First-principles data

| Crystal | Symmetry | System | experiment | Theory | Remark | Result |
|---|---|---|---|---|---|---|
| AlGa$_2$InS$_6$ | Cm | - | - | MACE-MPA-0 (machine-learned potential) | without LO-TO splitting | highest optical phonon frequency at Γ 408 1/cm |
| BiTlCs$_2$Br$_6$ | Fm$\bar{3}$m | - | - | DFT-PBE | - | atomic volume 44 Å^3/atom |
| GeBi$_2$Te$_4$ | R$\bar{3}$m | -3% biaxial (0001) strain at constant perpendicular cell length | - | rVV10 | - | frequency of the lowest Γ-point optical mode (negative values denote imaginary frequencies) 32.73 1/cm |
| Nd$_2$SbO$_2$ | I4/mmm | (110) biaxial strain, ε = +2% | unstrained Nd2SbO2 (I4/mmm): c = 13.555 Å (single crystal, 293 K, single-crystal X-ray diffraction) | DFT-PBE | - | c 13.98 Å |
| perovskite europium(II) titanate | Pm$\bar{3}$m | (001) biaxial strain, ε = +1.5% | - | SevenNet-l3i5 (machine-learned potential) | - | strain energy per atom 5.609 meV per atom; average in-plane stress (tensile positive) 4.785 GPa |
| HfZrSi2O8 | I-4m2 | +1.2% uniaxial strain along [100] | - | DFT-PBE | - | atomic volume 11 Å^3/atom |
| TaRuIrCo | Pmmm | - | - | MACE-MPA-0 (machine-learned potential) | without LO-TO splitting | highest optical phonon frequency at Γ 196 1/cm |
| SbVC$_2$ | P6$_3$mc | - | - | PET-OMat-S (machine-learned potential) | - | E$_{form}$ 0.8 eV/atom |
| As$_4$P$_3$I$_3$ | - | two-dimensional crystal, +2% in-plane biaxial strain | - | DFT-PBE | doubtful | E$_{vac}$ − E$_{CBM}$ 5.1 eV |
| TiHfTe$_4$ | P$\bar{3}$m1 | uniaxially strained by -1.5% along [11$\bar{2}$0] | - | DFT (LDA) | - | mean density of states in a window of roughly ±0.2 eV centred on E$_F$ 0.416 states/eV per atom |
| Sn3Si | P3m1 | - | - | DFT-PBE | - | mean density of states in a window of roughly ±0.2 eV centred on E$_F$ 0.095 states/eV per atom |
| ZrTa$_3$C$_4$ | Cmmm | - | - | DFT-r2SCAN | - | atomic volume 12 Å^3/atom |
| Si$_3$Se$_2$O$_4$ | C2 | - | - | DFT-PBE | - | atomic volume 18 Å^3/atom |
| zinc-blende BeS | F-43m | -3% uniaxial strain along [001] | - | DFT-PBE | - | atomic volume 14 Å^3/atom |
| Cd$_2$HgSSe$_2$ | Imm2 | - | - | PBE0@PBE | - | calculated E$_{gap}$ 1.5 eV |
| GeSi$_5$ | P3m1 | (0001) biaxial strain, ε = +1.5% | - | Tersoff (force field) | - | frequency of the lowest Γ-point optical mode (negative values denote imaginary frequencies) 113.9 1/cm |
| matlockite PbFCl | - | pressure: 2 GPa | PbFCl (P4/nmm) at ambient pressure: band gap = 5.2 eV (single crystal, reflection spectroscopy) | PBE0 | - | calculated E$_{gap}$ 5.2 eV |
| CrNaSe$_2$ | R$\bar{3}$m | - | - | DFT-PBEsol | without LO-TO splitting | highest optical phonon frequency at Γ 263 1/cm |
| Ga$_8$TaTi$_4$Sc | C2/m | - | - | DFT-PBE | - | shortest Ti–X distance (X in the first shell) 2.694 Å; distance from titanium to the furthest atom in its first coordination sphere 2.758 Å |
| Fe6Si6Tm | #63 | - | - | DFT-PBE | - | atomic volume 12 Å^3/atom |
| LuRbSe$_2$ | R$\bar{3}$m | sheared by +4.5% between the [11$\bar{2}$0] and [1$\bar{1}$00] axes | - | DFT-PBE | - | frequency of the lowest Γ-point optical mode (negative values denote imaginary frequencies) 60.27 1/cm |
| Al$_3$Ga$_2$InN$_6$ | Cm | pressure: 16 GPa | - | DFT-PBE | - | distance from nitrogen to the furthest atom in its first coordination sphere 2.082 Å; volume change -7.616 % |
| MnNa$_2$O$_3$ | C2/m | - | - | DFT-PBE | not the ground state | ρ 3.852 g/cc; average nearest-neighbour interatomic distance 2.056 Å; lattice parameter a 5.247 Å; unit-cell edge length b 9.097 Å; c 5.675 Å; β (conventional cell) 108.6 degrees |
| TaNaS$_3$ | R3c | - | - | PET-OMAD-S+D3(BJ) (machine-learned potential) | - | frequency of the lowest Γ-point optical mode (negative values denote imaginary frequencies) 49.99 1/cm |
| Al$_6$Cu$_2$CoMn$_3$ | P4/mmm | - | - | DFT-PBEsol | - | mean density of states in a window of roughly ±0.4 eV centred on E$_F$ 0.485 states/eV per atom; spin polarization near the Fermi level -23.67 %; maximum local spin moment 2.037 Bohr magnetons |
| In$_2$Ga$_2$As$_3$Bi | P3m1 | - | - | vdW-DF-cx | - | calculated E$_{gap}$ 0.0 eV |
| MoWSSe$_3$ | P3m1 | - | - | PBE+D3(BJ) | - | direction-averaged hole mass m$_h$ (harmonic mean) 0.845 mₑ |
| Pt$_2$SeTe$_3$ | Pm | - | - | DFT-r2SCAN | doubtful: it includes the strain energy of another functional's geometry | energy per atom referenced to the Cm atomic arrangement -0.939 meV per atom |
| Al$_4$PAs$_3$ | Amm2 | - | - | DFT-PBEsol | - | distance from aluminum to the furthest atom in its first coordination sphere 2.465 Å |
| AlB$_3$N$_4$ | Pmm2 | - | - | PBE+D3(BJ) | - | calculated E$_{gap}$ 2.3 eV |
| Cd$_4$S$_3$Se | Pm | - | - | DFT-PBEsol | doubtful | ε(0) 10 |
| Sn$_2$LaKO$_6$ | P4/mmm | pressure: 7.5 GPa | - | DFT-PBE | - | calculated minimum direct energy gap 2.634 eV |